Computed values

stannite ZnCu2SiTe4 was studied in r²SCAN+rVV10, where its elongation of the equilibrium shape equals 1, its flatness of the equilibrium shape equals 1.07, its share of the equilibrium shape on its main form of face equals 41 %, its mean surface energy of the equilibrium shape equals 0.551 J/m², its formation energy of a 5 nm particle equals -0.093 eV per atom and its sphericity of the equilibrium shape equals 0.95.
Within DFT-r2SCAN, trigonal Al2LaGe2 (No. 164) is found to have a volume of 22.5 Å³/atom. Experiment gives it a volume of 22.43 Å³/atom (diffraction).
Within r²SCAN+rVV10, cubic ordered InAs0.875P0.125 (No. 216) is found to have a net magnetic moment of 0.00 μB/atom.
the trigonal In2NbTi3N2(10-10) surface (No. 156) was studied in DFT-r2SCAN, where its surface energy equals 1.53 J/m2.
the triclinic Zr7SiO16(011) surface (No. 1) was studied in DFT-r2SCAN, where its surface energy equals 1.20 J/m2.
orthorhombic Nb3TiC4 (No. 65) was studied in DFT-r2SCAN, where its elongation of the equilibrium shape equals 1, its flatness of the equilibrium shape equals 1.05, its mean surface energy of the equilibrium shape equals 1.61 J/m², its formation energy of a 5 nm particle equals -0.580 eV per atom and its sphericity of the equilibrium shape equals 0.81.
Within G0W0 from r²SCAN (with r²SCAN's spin-orbit coupling added), niobium trisulfide-I is found to have a theoretical least direct gap by G0W0 with spin-orbit coupling of 1.37 eV and a theoretical excess of the least direct gap over the band gap by G0W0 with spin-orbit coupling of 0.26 eV.
Within DFT-HSE06, TiV2O4 (Cmmm) is found to have a net magnetic moment of 0.00 μB/atom.
Within DFT-r2SCAN, orthorhombic monocalcium aluminate (CaAl2O4) (No. 33) is found to have a bulk modulus of 99 GPa.
Within DFT-r2SCAN, orthorhombic Cd3Pd5 (No. 65) is found to have a theoretical band gap of 0.00 eV.
Within r²SCAN+rVV10, Sc6Mg5Hg (Cmmm) (remark: the magnetic order is undecided) is found to have a net magnetic moment of 0.09 μB/atom.
Within DFT-r2SCAN, neutral V_O in monoclinic Al4GdNd3O12 (No. 6) (remark: 4f moments left out) is found to have a change of the net moment by a vacancy of 0.00 μB.